First-principles data

According to PBEsol, Cu3Au-type TiPt3 has a lowest zone-center optical phonon frequency (negative if imaginary) of 105.2 cm-1 and an electron mean free path at 300 K of 44.30 nm.

At the PBE level, Hf2Ge in I4/mcm (-1.2% biaxial strain in the (001) plane) shows a volume of 19.3 Å³ per atom.

At the PBE+D3(BJ) level, potassium iodide in Fm-3m shows a m_e* of 0.33 m0. Experiment gives it an electron mass of 0.54 m_e (rock salt, polaron mass).

At the MACE-MPA-0 (machine-learned potential) level, osmium(IV) sulfide in P4_2/mnm shows a volume of 17.3 Å³ per atom. Experiment gives OsS2 (Pa-3) a volume of 14.79 Å³/atom (diffraction).

At the r2SCAN level, TiRuGe in P4/nmm shows an elastic constant C33 of 265.6 GPa, an elastic constant C44 of 37.32 GPa, a directionally averaged bare plasma frequency of 3.262 eV, a basal-plane Drude plasma energy ħω_p of 3.405 eV, an unscreened plasma frequency along c of 2.955 eV and a ρ × λ (directional average) of 21.99 10⁻¹⁶ Ω m².

According to r2SCAN, NiAs-type PtSn has a D(E) averaged from about 0.2 eV below to about 0.2 eV above E_F of 0.345 states/eV per atom and an average Fermi velocity of 10.23 10⁵ m/s.

According to PBE, W2CSi in P-6m2 has a heat of formation of 0.00 eV per atom.

According to GLLB-SC, cubic dilithium sulfide (biaxially strained by -1.5% in the (110) plane) has a computed VBM–CBM gap of 5.82 eV.

According to PBEsol, rock-salt calcium monoselenide has a unit-cell edge length a of 5.876 Å, a D_calc of 3.898 g/cm³, an average nearest-neighbour interatomic distance of 2.938 Å and a mean Ca–neighbor distance (6 nearest neighbors) of 2.938 Å. In experiments on it, a = 5.91 Å (host lattice for dilute Eu2+ doping) and the density is 3.82 g/cm³.

According to SCAN, rhombohedral germanium(II) telluride has a direction-averaged hole mass m_h (harmonic mean) of 0.121 m0. As measured, GeTe (R3m) has a hole mass of 0.3 m_e (2e+20 carriers per cm³, density-of-states).

According to r2SCAN, vanadium metal in Im-3m (+1.5% uniaxial strain parallel to [001]) (remark: doubtful) has a ρ(300 K) of 30.5 μΩ-cm. Experiment gives unstrained V (Im-3m) a resistivity of 19.9 μΩ cm (295 K, residual resistivity subtracted).

According to GW (G0W0 from PBEsol), rock-salt SrSe in Fm-3m has a computed VBM–CBM gap of 3.50 eV. Measurements on it find a band gap of 3.81 eV (NaCl structure, 2 K, indirect, X-Gamma).

At the LDA level, NiCuRu in P3m1 shows a heat of formation of 0.19 eV per atom.

According to LDA (VWN), BeZnS2 in P-4m2 has a direction-averaged hole mass m_h (harmonic mean) of 0.424 m0.

According to PBE, AlB2-type titanium diboride (+2.4% uniaxial strain parallel to [1-100]) has a D(E) averaged from about 0.2 eV below to about 0.2 eV above E_F of 0.129 states/eV per atom, a directionally averaged bare plasma frequency of 3.385 eV, a ρ × λ (directional average) of 24.64 10⁻¹⁶ Ω m², an E_strained − E_unstrained of 9.104 meV atom⁻¹ and a uniaxial stress (tension positive) of 14.13 GPa.

According to PET-MAD-S 1.6 (machine-learned potential), Ta in Im-3m (+1.5% biaxial strain in the (001) plane) has a volume of 18.3 Å³ per atom. Measurements on unstrained Ta (Im-3m) find a volume of 18.01 Å³/atom (diffraction).

At the PBE+D3(BJ) level, zinc-blende gallium monophosphide in F-43m (+2.4% biaxial strain parallel to (001), zero out-of-plane strain) (remark: doubtful) shows a m_e* of 0.10 m0. Experimentally, GaP (F-43m) has an electron mass of 0.25 m_e (n-type, cyclotron mass, B along [100], pulsed-field cyclotron resonance).

According to rev-vdW-DF2, KNbS2 in P6_3/mmc has a volume of 20.1 Å³ per atom. When it is measured, the volume is 19.65 Å³/atom (diffraction).

At the EAM (force field) level, AlCu in R-3m (remark: doubtful: it relaxed to a cell whose proportions differ from the given one's by over 8%) shows a volume of 14.4 Å³ per atom. Measurements on AlCu (C2/m) find a volume of 14.03 Å³/atom (diffraction).

According to PBEsol on HSE06 bands+SOC, zinc-blende cadmium(II) telluride (biaxially strained by +0.5% in the (001) plane) has a directionally averaged electron mobility at 300 K of 1292 cm²/(V s), an average in-plane electron mobility at 300 K (strain plane) of 1290 cm²/(V s), a μ_n (300 K, normal to strain plane) of 1295 cm²/(V s), an orientation-averaged mobility of holes at 300 K of 101.8 cm²/(V s), an in-plane averaged hole mobility μ_h (strained plane, T = 300 K) of 97.58 cm²/(V s) and a hole drift mobility perpendicular to the plane of strain (T = 300 K) of 110.1 cm²/(V s). In experiments on unstrained CdTe (F-43m), the electron mobility is 1000 cm²/(V s) (298 K). In experiments on unstrained CdTe (zinc blende, F-43m), the hole mobility is 100 cm²/(V s) (approximate).

At the r2SCAN level, zinc-blende AlAs in F-43m (-2.25% biaxial strain in the (001) plane) shows a volume of 22.3 Å³ per atom. In experiments on unstrained AlAs (F-43m), the volume is 22.67 Å³/atom (diffraction).

According to revPBE, B1 lithium fluoride (+1% biaxial strain parallel to (111), zero out-of-plane strain) has a m_e* of 0.88 m0.

At the GFN1-xTB (tight binding) level, SiGe in P-3m1 (+3.6% uniaxial strain along [0001], other dimensions held) shows an E_strained − E_unstrained of 13.12 meV atom⁻¹ and a uniaxial stress (tension positive) of 4.811 GPa.

At the PBEsol level, Pb3CdTe4 in R-3m (remark: doubtful: the gap is so narrow that the bands may be inverted) shows a direction-averaged hole mass m_h (harmonic mean) of 0.235 m0.

According to SCAN, rutile SnO2 in P42/mnm has a volume of 12.1 Å³ per atom. In the lab, it shows a volume of 11.92 Å³/atom (diffraction).

According to PBEsol, GaAlP2 in P3m1 (-2% biaxial strain in the (0001) plane) has a polycrystalline shear wave velocity of 3.799 km s⁻¹ and a Debye temperature derived from elastic moduli of 467.1 K.

At the rev-vdW-DF2 level, hexagonal graphite (carbon) shows a unit-cell edge length a of 2.468 Å, a unit-cell parameter c of 6.599 Å, a D_calc of 2.291 g/cm³, an average nearest-neighbour interatomic distance of 1.425 Å, a shortest C–neighbor distance in the first coordination shell of 1.425 Å and a largest C–ligand distance in the first coordination shell of 1.425 Å. Measurements on it find a = 2.46, c = 6.708 Å (2H graphite) and a density of 3.51 g/cm³ (lonsdaleite (hexagonal diamond), calculated density).

At the PBEsol level, MgAl2Se4 in Fd-3m shows a lowest zone-center optical phonon frequency (negative if imaginary) of 81.75 cm-1, a mean clamped-ion dielectric constant of 6.946, a direction-averaged lattice contribution to the thermal conductivity at 300 K of 6.949 W/(m·K), an isotopically pure lattice thermal conductivity κ_pure at 300 K, averaged over x, y and z of 7.098 W/(m·K), a long-wavelength index of refraction (isotropic average) of 2.635 and a birefringence n_∥ − n_⊥ relative to the optic axis of 0.000.

At the PBEsol level, LaLiSi in P6_3/mmc shows a ρ_0λ along c of 72.12 10⁻¹⁶ Ω m², a Voigt-Reuss-Hill Poisson ratio ν_VRH of 0.207, an isotropic aggregate V_P of 5.179 km s⁻¹, a polycrystalline shear wave velocity of 3.148 km s⁻¹ and a Debye temperature derived from elastic moduli of 367.4 K.

At the PET-OMAD-S (machine-learned potential) level, scheelite strontium tungsten oxide in I4_1/a shows a volume of 14.4 Å³ per atom.

According to LDA, antifluorite dilithium telluride in Fm-3m (+1.2% uniaxial strain parallel to [111]) has a direction-averaged hole mass m_h (harmonic mean) of 0.452 m0.

At the PBEsol level, TiSi2C3 in I-4m2 (biaxially strained by -1% in the (001) plane) shows a volume of 11.1 Å³ per atom.